Computed values

| Formula | Symmetry | Theory | Remark | net magnetization [μB per atom] | experiment |
|---|---|---|---|---|---|
| Cr2GeZn | P21/m | DFT (r2SCAN) | - | 0.00 | - |
| Br2Fe | Pnma | r2SCAN+U+rVV10 | - | 0.00 | Br2Fe (P-3m1): saturation moment per atom = 1.416 μB (in a saturating field, 4.2 K, magnetization above the metamagnetic transition at 3.15 T) |
| CO4Ta | Cmmm | r2SCAN+rVV10 | - | 0.00 | - |
| KF | F-43m | DFT (r2SCAN) | - | 0.00 | - |
| BiGaZr5 | Pm | DFT (r2SCAN) | the magnetic order is undecided | 0.02 | - |
| CsRbCu4F12 | C2 | r2SCAN+U+rVV10 | - | 0.00 | - |
| YNiNbO5 | Pc | r2SCAN+U | the magnetic order is undecided | 0.25 | - |
| MgMn2ZnGe2 | P4mm | DFT (r2SCAN) | - | 0.00 | - |
| Ca2H5LiRh | P4/mmm | DFT (r2SCAN) | - | 0.00 | - |
| As2BaMn4Te2 | I4/mmm | r2SCAN+rVV10 | - | 0.00 | - |
| Ti7WCo16Si8 | Fm-3m | DFT (r2SCAN) | - | 0.56 | - |
| HfFeCu2 | Fm-3m | DFT (r2SCAN) | - | 0.63 | - |
| FeO4Ta | Pca21 | DFT (r2SCAN) | - | 0.00 | - |
| SrMn2Co2Al2Si2 | P4mm | DFT (r2SCAN) | - | 0.00 | - |
| AgHf2Se4 | P2/c | r2SCAN+rVV10 | - | 0.00 | - |
| Cu2IrO5Sr2 | Cmmm | DFT (r2SCAN) | - | 0.00 | - |
| NiPd2 | P4/mmm | DFT (r2SCAN) | - | 0.52 | - |
| BFe3 | P42/n | DFT (r2SCAN) | - | 1.82 | - |
| CaCr3Cs4I12 | Im-3 | r2SCAN+rVV10 | - | 0.60 | - |
| CuNi3V4Te8 | Pm | r2SCAN+rVV10 | the magnetic order is undecided | 0.33 | - |
| FePdPt | Cmmm | DFT (r2SCAN) | - | 1.34 | - |
| Nb2O6Se | C2/c | r2SCAN+rVV10 | - | 0.00 | - |
| CoGaSe3 | C2/c | r2SCAN+rVV10 | - | 0.00 | - |
| Lu2Zn2O5 | Pnnm | DFT (r2SCAN) | - | 0.00 | - |
| MgMoO | Cm | DFT (r2SCAN) | - | 0.00 | - |
| AuO6Ru2Y | Cm | DFT (r2SCAN) | the magnetic order is undecided | 0.07 | - |
| H8Mg2W | I-42m | r2SCANh | - | 0.00 | - |
| AgAu6Ba2 | Amm2 | DFT (r2SCAN) | - | 0.00 | - |
| MoO6RuSc | P21/c | DFT (r2SCAN) | the magnetic order is undecided | 0.11 | - |
| BaLa5Ir3 | C2/m | DFT (r2SCAN) | the magnetic order is undecided | 0.03 | - |
| CaCu2MnO12Tc4 | Immm | r2SCAN+U+rVV10 | the magnetic order is undecided | 0.00 | - |
| KO2Ti | P41212 | r2SCAN+rVV10 | - | 0.25 | - |